Computed values

ZrRuSi in F-43m / MACE-MPA-0 (machine-learned potential) / ΔEf: -0.41 eV per atom
ordered Hg0.5Zn0.5Se in R3m, #160 / PBEsol / Voigt–Reuss–Hill shear modulus: 19.17 GPa / Young's modulus (Voigt–Reuss–Hill average): 51.64 GPa / elastic stiffness c11: 83.23 GPa / elastic stiffness c12: 40.95 GPa / elastic stiffness c13: 39.82 GPa / elastic stiffness c33: 100.5 GPa
rock-salt SrSe in Fm-3m, -1.6% uniaxial strain along [110] / MACE-MPA-0 (machine-learned potential) / ΔE vs. the undeformed cell: 1.660 meV per atom / axial stress under uniaxial loading (tensile positive): -1.066 GPa
rock-salt ScAs in Fm-3m, #225 / PBEsol / near-Fermi-level density of states (DOS, window half-width ≈ 0.2 eV): 0.137 states/eV per atom / Voigt–Reuss–Hill shear modulus: 58.12 GPa / Young's modulus (Voigt–Reuss–Hill average): 144.4 GPa / elastic stiffness c11: 215.2 GPa / elastic stiffness c12: 32.20 GPa / elastic stiffness c44: 42.53 GPa
otavite (CdCO3) in R-3c, #167, at a pressure of 6 GPa / PBEsol / lowest zone-center optical phonon frequency (negative if imaginary): 55.92 1/cm / Tr(κL)/3 at 300 K: 4.275 W/(m K) / lattice thermal conductivity perpendicular to the c axis at 300 K: 4.293 W/(m K) / c-axis lattice thermal conductivity at 300 K: 4.240 W/(m K) / κl,avg (300 K, no isotope scattering): 4.301 W/(m K)
NbVCN in Pmm2, #25 / MACE-MPA-0 (machine-learned potential) / Voigt–Reuss–Hill shear modulus: 113.0 GPa / Young's modulus (Voigt–Reuss–Hill average): 304.7 GPa / νH: 0.349 / polycrystalline longitudinal sound velocity: 8.392 km/s / S-wave velocity of the polycrystalline material: 4.045 km/s / θD from the mean sound velocity: 624.0 K
Ta in Im-3m, #229 / PET-OMAD-S (machine-learned potential) / bulk elastic modulus: 177 GPa [experiment: bulk modulus = 200 GPa (300 K)]
TaC2 in P6/mmm, #191, same cell size and shape as TaB2 / r2SCAN / mean nearest-neighbour (NN) spacing: 2.000 Å / average distance from the C site to its 3 nearest neighbors: 1.784 Å
wurtzite ZnTe in P63mc / PBE / volume per atom: 29.3 Å3/atom [experiment: volume = 27.59 Å³/atom (diffraction)]
WC-type TaC in P-6m2 / PET-MAD-S 1.6 (machine-learned potential) / volume per atom: 11.6 Å3/atom [experiment: TaC (Fm-3m): volume = 11.04 Å³/atom (diffraction)]
Mo2Ti2CN in I-4m2, #119 / PBEsol / elastic stiffness c33: 233.3 GPa / elastic stiffness c44: 90.80 GPa / ħω_p (directional average): 3.408 eV / unscreened plasma energy in the basal plane: 3.511 eV / ħω_p,c: 3.191 eV / mean ρ0 × λ over crystal directions: 11.02 10⁻¹⁶ Ω m²
zinc-blende InP in F-43m, +0.75% biaxial strain in the (111) plane / PBEsol / bulk elastic modulus: 64 GPa [experiment: unstrained InP (cubic, F-43m): bulk modulus = 71 GPa]